Simulation summary

Formula	Symmetry	System	Method	Remark	Result	observed
monoclinic SnPd₃Mn₂ (11-2) surface	C2/m, monoclinic	-	DFT (r2SCAN)	-	surface energy γ 1.34 J/m^2	-
monoclinic Mo₂W₂V₇	C2/m, monoclinic	-	r²SCAN+DMFT at 600 K with a fixed double counting, paramagnetic	-	DMFT spectral gap in the paramagnetic state 0.0 eV; m*/m_band (DMFT) 1.20; Sommerfeld coefficient γ per formula unit from DMFT 34.9 mJ/(mol K²); largest equal-time local moment along one axis in DMFT 1.87 μ_B; largest dynamically screened local magnetic moment along a single axis in the paramagnetic phase (DMFT) 0.30 μ_B	-
orthorhombic Cs₂O₂ (caesium peroxide)	Immm, orthorhombic	(013) face	DFT (r2SCAN)	-	surface energy γ 0.18 J/m^2	-
hexagonal HfK₂Si₃O₉	P6₃/m, hexagonal	-	DFT (r2SCAN)	-	ε∞ (r2SCAN) 2.67	-
orthorhombic BaSi₂B₂O₈	Pnma, orthorhombic	-	hybrid DFT (HSE06)	-	calculated direct band gap 7.55 eV	-
hexagonal Fe₃Zr₂Si (11-22) surface	P6₃/mmc, hexagonal	-	DFT (r2SCAN)	-	workfunction 3.81 eV	-
rhombohedral Bi₂Ge₃Se₆	R-3m, rhombohedral	-	optB86b-vdW	-	net spin moment 0.00 μB per atom	-
MgAgSb	F-43m	-	DFT (r2SCAN)	-	cell volume per atom 23.0 Å³/atom	MgAgSb (I-4c2): volume = 22.27 Å³/atom (diffraction)
rhombohedral Ti₄Ba₃O₉	R-3m, rhombohedral	-	hybrid DFT (HSE06)	-	cell volume per atom 13.4 Å³/atom	-
orthorhombic AlZnON	Pmn2₁, orthorhombic	-	DFT (r2SCAN)	-	elastic shear modulus 86 GPa; Young's modulus E 222 GPa	-
BiMo2O7(O3)	P21/m	(10-1) surface	r²SCAN+rVV10	-	surface energy γ 0.26 J/m^2	-
orthorhombic Nb₂NdO₆F	Imma, orthorhombic	-	hybrid DFT (HSE06)	4f levels left out	calculated direct band gap 4.19 eV; calculated energy gap including spin-orbit interaction 3.95 eV	-
MnAl3	P-6m2	-	DFT (r2SCAN)	-	E_form -0.16 eV per atom	MnAl3 (phase not stated): formation enthalpy = -15.3 kcal/mol (298 K)
orthorhombic CuAsTe (201) surface	Pnma, orthorhombic	-	r²SCAN+rVV10	perhaps lowered by a distortion	surface energy γ 0.52 J/m^2	-
SrGe(BO3)2	R-3	-	hybrid DFT (HSE06)	-	calculated direct band gap 6.84 eV; calculated energy gap including spin-orbit interaction 6.50 eV	-
ZrSbSe	Immm	-	the RPA on formation and cohesion (on r²SCAN's orbitals)	-	E_coh (RPA) 4.76 eV per atom	-